DFT results

- Hf<sub>3</sub>S<sub>6</sub>Y in C2/m: r2SCAN+rVV10 shear modulus 49 GPa, Young's modulus 120 GPa
- CdIn<sub>2</sub>N<sub>4</sub>Si in I-42m, temperature: 300, grain: 20: Boltzmann equation in PET-MAD, on a structure that the potential relaxed and DFT didn't share of the lattice thermal conductivity that is tunnelling between modes at 300 K by the Boltzmann equation in a learned potential 0.00 %, share of the heat-carrying phonons' scattering that is by four-phonon collisions at 300 K by the Boltzmann equation in a learned potential 6.0 %, free path beyond which half of the heat is carried at 300 K by the Boltzmann equation in a learned potential 272.9 nm, lattice thermal conductivity along a at 300 K by the Boltzmann equation in a learned potential 29.56 W/(m K), lattice thermal conductivity along b at 300 K by the Boltzmann equation in a learned potential 29.56 W/(m K), lattice thermal conductivity along c at 300 K by the Boltzmann equation in a learned potential 24.07 W/(m K)
- CdHf<sub>2</sub>N<sub>4</sub>Zn in R3m: HSE06 theoretical band gap 1.12 eV
- andalusite (Al<sub>2</sub>O<sub>5</sub>Si): HSE06 theoretical band gap 6.86 eV; vs measured: band gap 9.2 eV (andalusite, 300 K, normal-incidence specular reflectance)
- Cs2Rb4Mn2O5 in P42/mnm: r2SCAN+U density 4.25 g/cm³, energy above competing phases 28 meV/atom
- ZnMoF5 in C2/c: r2SCAN+U (remark: the magnetic order is undecided) largest atomic moment 1.73 μB, magnetisation 0.00 T, lead of parallel spins over the best other order 0.0 meV per magnetic atom
- Mg<sub>3</sub>P<sub>2</sub> in P-3m1: r2SCANh static dielectric constant 20.1
- InS in Pnnm, temperature: 600, bands: hse06, carriers: holes, doping: 19: strained cells' levels (r2SCAN, without spin-orbit coupling) holes' deformation potential 1.2 eV
- Cu<sub>2</sub>MgO<sub>4</sub> in P2/m, temperature: 300: Boltzmann equation in PET-MAD, on a structure that the potential relaxed and DFT didn't mean lattice thermal conductivity at 300 K by the Boltzmann equation in a learned potential 19.34 W/(m K), lattice thermal conductivity in its best direction at 300 K by the Boltzmann equation in a learned potential 45.55 W/(m K), lattice thermal conductivity in its worst direction at 300 K by the Boltzmann equation in a learned potential 5.40 W/(m K), ratio of the best direction's lattice thermal conductivity to the worst's at 300 K by the Boltzmann equation in a learned potential 8.43, mean lattice thermal conductivity with one isotope of each element at 300 K by the Boltzmann equation in a learned potential 19.63 W/(m K), mean width of the phonons, as a share of their frequency, at 300 K by the Boltzmann equation in a learned potential 1.72 %
- half-Heusler AsMnNi: r2SCAN formation energy -0.41 eV per atom
- Ca<sub>4</sub>HfO<sub>20</sub>Si<sub>4</sub>Ti<sub>3</sub> in P-1: PBE0 theoretical band gap with spin-orbit coupling 5.70 eV, density 4.02 g/cm³, energy above competing phases 3 meV/atom
- beta-MoB in Cmcm: PBEsol volume 10.2 Å³ per atom; vs measured: MoB (I41/amd): volume 10.23 Å³/atom (diffraction)
- PaSi3 in Pm-3m, (111) surface: PBEsol work function 3.73 eV
- Ag<sub>2</sub>In<sub>2</sub>S<sub>3</sub>Se in C2: a fit to the RPA's screening (on r2SCAN's bands) inverse range of the screening 1.22 Å⁻¹
- As<sub>4</sub>O<sub>12</sub>Si<sub>3</sub> in R3c: HSE06 theoretical least direct gap 5.96 eV, theoretical band gap with spin-orbit coupling 5.95 eV
- Na<sub>2</sub>O<sub>6</sub>TaW in R-3: PBEsol resistivity at 300 K of a square wire 8 nm wide, with spin-orbit coupling 39.5 μΩ cm